Simulation summary

Crystal; Symmetry; System; Functional; Remark; Result; expt.
trigonal Ta4WVC6; P3m1, #156; -1.2% biaxial strain parallel to (0001); rev-vdW-DF2; -; "density of electronic states g(E) within roughly 0.4 eV on either side of the Fermi level 0.365 states/eV per atom; E(ε) − E(0) 6.255 meV/atom; average of the two in-plane principal stresses (tension taken as positive) -7.879 GPa"; -
tetragonal Fe7IrMnNi5; P4mm, #99; -; r²SCAN; -; "density of electronic states g(E) within roughly 0.4 eV on either side of the Fermi level 0.643 states/eV per atom; spin polarisation near the Fermi level -28.54 %; max. atomic spin moment ms 3.013 μB"; -
monoclinic Ti3VO8; C2/m, #12; +1.8% shear, axes [010] and [100]; PBE; doubtful; "density of electronic states g(E) within roughly 0.4 eV on either side of the Fermi level 0.282 states/eV per atom; spin polarisation near the Fermi level 89.77 %"; -
NbTi3O8; P2/m; -1% biaxial strain in the (010) plane; WC; doubtful; density of electronic states g(E) within roughly 0.4 eV on either side of the Fermi level 0.332 states/eV per atom; -
orthorhombic MnNiP; Pnma, #62; -; PBEsol; -; "density of electronic states g(E) within roughly 0.4 eV on either side of the Fermi level 0.643 states/eV per atom; spin polarisation near the Fermi level -46.34 %; max. atomic spin moment ms 1.903 μB"; -
LuMo6S8; R-3; +1.2% biaxial strain in the (0001) plane; PBEsol; doubtful; density of electronic states g(E) within roughly 0.4 eV on either side of the Fermi level 0.275 states/eV per atom; -
hexagonal HfV4C3; P63/mmc, #194; uniaxially strained by +2% along [0001]; PBEsol; -; "density of electronic states g(E) within roughly 0.4 eV on either side of the Fermi level 0.683 states/eV per atom; E(ε) − E(0) 4.337 meV/atom; uniaxial tensile stress (negative in compression) 6.277 GPa"; -
monoclinic WGeSi; Cm, #8; uniaxially strained by -0.8% along [001]; r²SCAN; -; density of electronic states g(E) within roughly 0.4 eV on either side of the Fermi level 0.149 states/eV per atom; -
tetragonal HfVO4; P-421m, #113; spin polarisation off; PBEsol; doubtful; density of electronic states g(E) within roughly 0.4 eV on either side of the Fermi level 0.573 states/eV per atom; -
PbSi7C4Ge4; P3m1; on the lattice of SnSi7C4Ge4; PBE; -; density of electronic states g(E) within roughly 0.4 eV on either side of the Fermi level 0.272 states/eV per atom; -
monoclinic Zr3NbMo2N6; Cm, #8; +1% (010) biaxial strain, out-of-plane dimension fixed; r²SCAN; -; "density of electronic states g(E) within roughly 0.4 eV on either side of the Fermi level 0.238 states/eV per atom; E(ε) − E(0) 4.497 meV/atom; average of the two in-plane principal stresses (tension taken as positive) 6.452 GPa"; -
delta-molybdenum mononitride; P63mc, #186; -; PW91; doubtful: the average over energy may be far from the value at the Fermi level itself, and can even change the other way; density of electronic states g(E) within roughly 0.4 eV on either side of the Fermi level 0.406 states/eV per atom; -
orthorhombic chromium diantimonide; Fdd2, #43; -3% biaxial strain parallel to (010); r²SCAN; -; "density of electronic states g(E) within roughly 0.4 eV on either side of the Fermi level 0.249 states/eV per atom; max. atomic spin moment ms 3.008 μB"; unstrained CrSb2 (orthorhombic marcasite, Pnnm): ordered moment = 1.9 μB (for Cr, neutron diffraction)
MgGePb2N4; C2; -; optB88-vdW; -; density of electronic states g(E) within roughly 0.4 eV on either side of the Fermi level 0.238 states/eV per atom; -
monoclinic ordered RuCl1.5Br1.5; Pm, #6; -0.5% biaxial strain parallel to (001); r2SCAN+D3(BJ)-ATM; doubtful; density of electronic states g(E) within roughly 0.4 eV on either side of the Fermi level 0.540 states/eV per atom; -
orthorhombic Zr2CN; Pmmn, #59; -; LDA; -; density of electronic states g(E) within roughly 0.4 eV on either side of the Fermi level 0.380 states/eV per atom; -
monoclinic Ru2PtNiGe4; Pm, #6; uniaxially strained by +2% along [100]; AM05; -; density of electronic states g(E) within roughly 0.4 eV on either side of the Fermi level 0.436 states/eV per atom; -
trigonal Pb2SnNb3O9; P-3m1, #164; uniaxially strained by -2% along [11-20]; PBEsol; -; "density of electronic states g(E) within roughly 0.4 eV on either side of the Fermi level 0.352 states/eV per atom; E(ε) − E(0) 0.479 meV/atom; uniaxial tensile stress (negative in compression) -0.633 GPa"; -
monoclinic In3Cu5O4; Cm, #8; P = 1.5 GPa; PBEsol; doubtful; density of electronic states g(E) within roughly 0.4 eV on either side of the Fermi level 0.196 states/eV per atom; -
monoclinic TaSi5Ge6; C2, #5; -; GFN1-xTB (tight binding); -; density of electronic states g(E) within roughly 0.4 eV on either side of the Fermi level 0.611 states/eV per atom; -
trigonal GeTaCSn; P3m1, #156; P = 4 GPa; PBE; -; density of electronic states g(E) within roughly 0.4 eV on either side of the Fermi level 0.466 states/eV per atom; -
monoclinic ordered IrNi3Ge0.5Si3.5; Pm, #6; -; LDA; -; density of electronic states g(E) within roughly 0.4 eV on either side of the Fermi level 0.273 states/eV per atom; -
orthorhombic Ag3CuAl8; C222, #21; +1.6% biaxial strain parallel to (001); LAK; -; density of electronic states g(E) within roughly 0.4 eV on either side of the Fermi level 0.308 states/eV per atom; -
trigonal HgMn3Te4; P-3m1, #164; alternating spin-up and spin-down (10-10) planes; LDA; -; "density of electronic states g(E) within roughly 0.4 eV on either side of the Fermi level 0.713 states/eV per atom; max. atomic spin moment ms 3.457 μB"; -